{"formula": "orthorhombic SnAg3", "sg": "Imm2, #44", "xc": "HISS", "calculated band gap [eV]": 0.00, "measured": "SnAg3 (Pmmn): band gap 0 eV (a metal, no gap)"}
{"formula": "monoclinic Ga6Te2Se3S", "sg": "Cm, #8", "case": "2D sheet, 2-layer slab", "xc": "rev-vdW-DF2", "calculated band gap [eV]": 1.27}
{"formula": "tetragonal Ni3Si", "sg": "I4/mmm, #139", "case": "(100) facet, 3.5 Å thick film", "xc": "r2SCAN", "calculated band gap [eV]": 0.00, "measured": "bulk Ni3Si (Pm-3m): band gap 0 eV (metallic, no gap)"}
{"formula": "tetragonal Sc3Se", "sg": "I-4, #82", "xc": "HISS", "calculated band gap [eV]": 0.00}
{"formula": "CdAl4Sb4S", "sg": "R3m", "case": "(11-20) surface, 8.7 Å film", "xc": "mBEEF", "calculated band gap [eV]": 1.45}
{"formula": "RhMnZr2", "case": "slab model of the (110) surface, approximately 11 Å thick, with Ni on the outermost Mn sites", "xc": "HSE12", "calculated band gap [eV]": 0.00}
{"formula": "monoclinic HfTe5", "sg": "Cm, #8", "case": "2D sheet, 1L", "xc": "r2SCAN+rVV10", "calculated band gap [eV]": 0.59, "measured": "bulk HfTe5 (Cmcm): band gap 0.01 eV (single crystal, 4.2 K, magneto-infrared Landau level spectroscopy)"}
{"formula": "Fe2TlSe2", "sg": "I4/mmm", "case": "(100) surface, 3.6 Å film", "xc": "HSE06", "remark": "doubtful", "calculated band gap [eV]": 0.34}
{"formula": "rhombohedral Pt6Ba2SiAs", "sg": "R-3m, #166", "case": "(11-20) facet, 13.4 Å thick film", "xc": "HISS", "calculated band gap [eV]": 0.00}
{"formula": "tetragonal Al4Ni2CoMn", "sg": "P4/mmm, #123", "xc": "PBEsol", "calculated band gap [eV]": 0.00}
{"formula": "hexagonal PtBaO3", "sg": "P63mc, #186", "xc": "evGW0@r2SCAN", "calculated band gap [eV]": 4.19}
{"formula": "HgZn2Se2Te", "sg": "P3m1", "xc": "HSE06", "calculated band gap [eV]": 0.86}
{"formula": "tetragonal Ni4CoSc5", "sg": "P4/mmm, #123", "case": "(110) facet, 6.6 Å thick film", "xc": "HSE06", "calculated band gap [eV]": 0.00}
{"formula": "orthorhombic ZnCd2S3", "sg": "Pmn21, #31", "case": "(010) facet, 12.1 Å thick film", "xc": "PBEsol", "calculated band gap [eV]": 1.63}
{"formula": "ZrCuGa", "sg": "F-43m", "case": "(110) surface, 10.5 Å film", "xc": "HSE06", "calculated band gap [eV]": 0.00}
{"formula": "Ba2SrReO6", "sg": "C2/m", "case": "(010) surface, 6.0 Å film", "xc": "r2SCAN", "calculated band gap [eV]": 0.00}
{"formula": "Pd2MgAl", "sg": "P4/mmm", "xc": "r2SCAN", "calculated band gap [eV]": 0.00}
{"formula": "tetragonal ZnNb", "sg": "P4/nmm, #129", "xc": "HSE06", "calculated band gap [eV]": 0.00}
{"formula": "orthorhombic Hg2CdS3", "sg": "Imm2, #44", "case": "(100) facet, 10.4 Å thick film", "xc": "MS-B86bl", "calculated band gap [eV]": 1.05}
{"formula": "orthorhombic RhMo5Nb6", "sg": "Immm, #71", "case": "(001) facet, 6.8 Å thick film", "xc": "r2SCAN", "calculated band gap [eV]": 0.00}
{"formula": "rhombohedral TiMgN2", "sg": "R-3m, #166", "case": "(11-20) facet, 10.5 Å thick film", "xc": "HSE06", "calculated band gap [eV]": 1.63}
{"formula": "monoclinic Al2Ni3Co2", "sg": "C2/m, #12", "xc": "PBEsol", "calculated band gap [eV]": 0.00}
{"formula": "Fe6MgGe4", "case": "slab model of the (0001) surface, thickness ≈ 13 Å, indices referred to the ordered cell, Sn substituted for the outermost Ge", "xc": "r2SCAN", "calculated band gap [eV]": 0.00}
{"formula": "orthorhombic PdRu6Nb5", "sg": "Immm, #71", "xc": "vdW-DF2", "calculated band gap [eV]": 0.00}
{"formula": "Hf2Pt2InSb", "sg": "I-42d", "case": "(110) surface, 8.9 Å film", "xc": "HSE06", "calculated band gap [eV]": 0.00}
{"formula": "tetragonal Ga4NAs2Sb", "sg": "I-42m, #121", "case": "(100) facet, 5.5 Å thick film", "xc": "HSE06", "calculated band gap [eV]": 0.00}
{"formula": "tetragonal AuNi2Zr2", "sg": "P4/mbm, #127", "case": "(100) facet, 10.4 Å thick film", "xc": "HSE06", "calculated band gap [eV]": 0.00}
{"formula": "orthorhombic CoScH3", "sg": "Cmcm, #63", "case": "(100) facet, 6.9 Å thick film", "xc": "r2SCAN", "calculated band gap [eV]": 0.33}
{"formula": "tetragonal Ir2TiZr5", "sg": "P-4m2, #115", "xc": "vdW-DF3-opt2", "calculated band gap [eV]": 0.00}
{"formula": "orthorhombic Sn2Au3Mg8", "sg": "Cmmm, #65", "case": "(010) facet, 6.8 Å thick film", "xc": "HSE06", "calculated band gap [eV]": 0.00}
{"formula": "Zr3O2", "case": "(10-11) film, about 12 Å thick, with Sn for the outermost Zr", "xc": "HSE06", "calculated band gap [eV]": 0.00}
{"formula": "rhombohedral SiGeSb2Se6", "sg": "R3, #146", "xc": "HSE06+D3(BJ)", "calculated band gap [eV]": 0.64}